DFT results

compound  symmetry  case  method  cell volume per atom [Å³ per atom]  experimental value
Cd8 Pt1 Te32 Zn23  #111  NM calculation  r²SCAN+rVV10  29.6  -
MgZn7Se8  F-43m  -  HSE06 hybrid DFT  23.6  -
B2 Hf2 Ru5 Ta1  #127  -  r2SCAN meta-GGA  13.7  -
CuAu-ordered Ga2AsP  -  -  HSE06 hybrid DFT  21.6  -
Ag1 Au1 S2  #12  -  r2SCAN meta-GGA  21.1  -
K1 Mo1 O8 P2  #12  -  r²SCAN+U  14.4  K1 Mo1 O8 P2 (P21/c): volume 14.26 Å³/atom (diffraction)
O5 Te1 Zn2  #15  -  r2SCAN meta-GGA  11.2  -
As6 Bi1 K3 Se12  #147  -  r²SCAN+rVV10  28.5  -
Ag1 Co1 Sc2 Sn2  #156  -  r²SCAN+rVV10  19.8  -
Er2 Se4 Sr1  #62  -  r²SCAN+rVV10  26.8  -
MnPt5  C2/m  -  r2SCAN meta-GGA  15.1  -
Rb2 Te3 Zr1  #14  -  r²SCAN+rVV10  38.0  -
full-Heusler Co2VSi  -  -  r2SCAN meta-GGA  11.1  -
neodymium sesquioxide (Nd2O3)  #164  -  r2SCAN meta-GGA  15.5  Nd2O3 (P321): volume 15.35 Å³/atom (diffraction)
Ba1 Hf7 O16 Ru1  #1  -  r2SCAN meta-GGA  12.6  -
Cd1 Cu8 Ho8 Pb7  #42  NM calculation  r2SCAN meta-GGA  21.9  -